Simulation summary

Compound & Space group & System & Method & Remark & Calculated VBM–CBM gap [eV] & measured \\
\hline
La₃In₃Se₂S₄ & P1 & lattice fixed to that of Y₃In₃Se₂S₄ & DFT-HSE06 & - & 1.18 & - \\
SrV₂Al₉ & P6/mmm & - & PBEsol+SOC & - & 0.00 & - \\
PtAg & R-3m & (0001) plane strained biaxially by +1% & DFT (LDA) & - & 0.00 & - \\
ordered Ba₀.₂₅Sr₀.₇₅Se₀.₂₅Te₀.₇₅ & Amm2 & (010) plane strained biaxially by -1% & DFT-r2SCAN & - & 2.05 & - \\
CrRu3 & Imm2 & - & DFT-r2SCAN & - & 0.00 & - \\
PbMg₇S₆Se₂ & P3m1 & - & DFT-HSE06 & - & 2.27 & - \\
Sc2CF2 & R-3m & +2.25% shear strain between [11-20] and [0001] & HSE06+D3(BJ) & - & 1.83 & - \\
LaScO3 & Imma & on the lattice of LaYO3 & r2SCAN-L & doubtful: the cell isn't fully relaxed & 3.68 & unstrained LaScO3 (Pnma): band gap 6.0 eV (onset of optical conductivity) \\
CdAl4Sb4Se & R3m & +2.4% uniaxial strain along [11-20] & DFT-PBEsol & - & 0.64 & - \\
CsKO8BrCl & R3m & - & DFT-PBEsol & - & 3.30 & - \\
CuNCO & P2₁/m & +1.5% biaxial strain in (001), no Poisson relaxation & rev-vdW-DF2 & doubtful: it relaxed to a cell whose proportions differ from the given one's by over 8% & 2.96 & - \\
wurtzite MgSe & P6₃mc & [1-100] axis strained uniaxially by -0.75% & HSE06@PBE & - & 3.59 & unstrained MgSe (zinc blende, F-43m): band gap 4.05 eV (300 K) \\